First-principles data

| Compound | Symmetry | System | Functional | Remark | Result | lab value |
|---|---|---|---|---|---|---|
| rock-salt CaO | - | (100) slab, against: CdTe | r²SCAN+rVV10 | - | depth of the valence band maximum below the vacuum level in semilocal DFT 4.42 eV; CBM depth below vacuum (semi-local functional) 0.26 eV | CaO (Fm-3m): electron affinity = 1 eV |
| Al6C3N2 | R-3m | - | HSE06 | - | calculated direct gap E_g^dir 3.26 eV | - |
| ZnAl2Se4 | I-4 | - | r²SCANh | - | cell volume per atom 24.1 Å³ per atom | volume = 23.58 Å³/atom (diffraction) |
| Cu8Mg4Ge4AsTe15 | Cm | - | HSEsol | - | D_calc 5.50 g/cm^3; energy relative to the most stable decomposition products 39 meV atom⁻¹ | - |
| C6O3N6 | P63/m | - | r²SCAN+rVV10 | - | D_calc 1.79 g/cm^3; energy relative to the most stable decomposition products 507 meV atom⁻¹; cohesive energy 5.50 eV/atom | - |
| CuAlGeTe4 | I-4 | - | the study of doping limits (r²SCAN+rVV10, against HSE06's band edges) | - | E_C − E_F at the n-type doping limit 0.10 eV; lowest Fermi level attainable by p-type doping, referenced to the VBM 0.19 eV; lower of the two doping limits, each measured into the gap from its band edge 0.10 eV | - |
| Pb7MnSn8Te16 | Cm | - | r2SCAN | - | D_calc 7.00 g/cm^3; energy relative to the most stable decomposition products 17 meV atom⁻¹; cohesive energy 3.04 eV/atom | - |
| CaCu4P2 | P42/mnm | He interstitial (He(i)) | r2SCAN | in a cell of 28 atoms | E_b of one added He atom -2.15 eV; ΔV_rel(He_i) 7.1 Å^3 | - |
| O1-NiO2 | P-3m1 | substitutional Rh impurity at the Ni site (Rh(Ni)) | the study of a defect (r²SCAN+rVV10, along one configuration coordinate) | - | FWHM of the defect emission band at 300 K 0.14 eV | - |
| alpha-Al4SiC4 | - | - | r2SCAN | - | E_f -0.19 eV/atom | - |
| Mg16NiC24 | C2 | no spin | r2SCAN | - | D_calc 2.74 g/cm^3; cohesive energy 5.06 eV/atom | - |
| MgPt15Si8 | I-4m2 | - | r2SCAN | - | calculated bandgap energy 0.00 eV | - |
| Zr30N36Cl | Cm | no spin | r2SCAN | - | E_f -1.78 eV/atom | - |
| ScFeSi | Pnma | - | r2SCAN | - | magnetic moment 0.00 Bohr magnetons per atom | - |
| HfTe3 | P21/m | compare: mixture | RPBE | - | V_RPBE 37.22 Å³ per atom; formation energy computed using the RPBE functional -0.600 eV/atom | - |
| RbInTe2 | I4/mcm | Te vacancy | r²SCAN+rVV10, against HSE06's band edges | - | donor CTL below the CB minimum 1.22 eV; defect acceptor level above the valence band edge 1.69 eV; deepest defect level measured from the nearest band edge 0.62 eV | - |